Simulation summary

Within r²SCAN+U+rVV10, MnRuO$_3$(SO$_4$) (#2) is found to have a cell volume per atom of 11.5 Å³/atom.

Within r²SCAN, Ti2Ga2N (P-3m1) is found to have a cell volume per atom of 14.0 Å³/atom.

Within r²SCAN, InAl$_3$N$_4$ (#8) is found to have a cell volume per atom of 11.6 Å³/atom.

ZnSeF$_6$ (#2) was studied in r²SCAN+rVV10, where its cell volume per atom equals 13.9 Å³/atom.

ScAgC (#107) (without spin polarization) was studied in r²SCAN, where its cell volume per atom equals 14.6 Å³/atom.

Within r²SCAN, Au$_5$Ge$_3$F (#12) is found to have a cell volume per atom of 19.0 Å³/atom.

Al$_2$IrO$_5$ (#14) was studied in r²SCAN, where its cell volume per atom equals 9.3 Å³/atom.

AlNbMoO7 (Cm) (no spin) was studied in r²SCAN+rVV10, where its cell volume per atom equals 12.5 Å³/atom.

BeAlVSiO4(PO4) (P3, no. 143) was studied in r²SCAN+U, where its cell volume per atom equals 11.2 Å³/atom.

Within r²SCAN, Mg$_3$ZrO$_5$ (#12) (without spin polarization) is found to have a cell volume per atom of 11.3 Å³/atom.

Within r²SCAN+U, Cu6B12O25 (P1) is found to have a cell volume per atom of 8.7 Å³/atom.

LaSn$_3$Si$_3$ (#147) was studied in r²SCAN, where its cell volume per atom equals 24.5 Å³/atom.

Within r²SCAN+U, CuMg$_2$O$_3$ (#71) is found to have a cell volume per atom of 9.3 Å³/atom.

Within r²SCAN, ZnScO (R-3m) is found to have a cell volume per atom of 15.1 Å³/atom.

Within r²SCAN, ScIrS$_3$ (#2) is found to have a cell volume per atom of 19.4 Å³/atom.

Cs$_3$(CN)$_2$Cl (#164) was studied in r²SCAN, where its cell volume per atom equals 28.2 Å³/atom.

Within r²SCAN, AlPO4 (P32) is found to have a cell volume per atom of 13.5 Å³/atom. Experiment gives AlPO4 (P3221) a volume of 12.88 Å³/atom (298 K, diffraction).

Within r²SCAN+U, Sr$_4$NiO$_5$ (#71) is found to have a cell volume per atom of 15.4 Å³/atom.

SnAs4 (I41/a) was studied in r²SCAN, where its cell volume per atom equals 24.9 Å³/atom.

Within r²SCAN, FeAlB (#63) is found to have a cell volume per atom of 10.1 Å³/atom.

Cr$_5$C$_3$ (#166) was studied in r²SCAN, where its cell volume per atom equals 10.3 Å³/atom.

BaLa3As3S (P2/m) was studied in r²SCAN, where its cell volume per atom equals 30.6 Å³/atom.

Sr2La2O5 (P21/m) was studied in r²SCAN, where its cell volume per atom equals 16.9 Å³/atom.

Within r²SCAN+U, LaMnHfO$_5$ (#62) is found to have a cell volume per atom of 13.3 Å³/atom.